Fe3CoMnNi (space group P4mm), +1.6% biaxial strain in the (001) plane by rMS-RPBEl => calculated band gap E$_g$ 0.00 eV
calcium ferrite-type CaAl2O4 (space group Pnma), +1.5% biaxial strain in the (001) plane by DFT-r2SCAN => atomic volume 9.6 Å³/atom [observed: unstrained CaAl2O4 (P21/c): volume = 12.73 Å³/atom (diffraction)]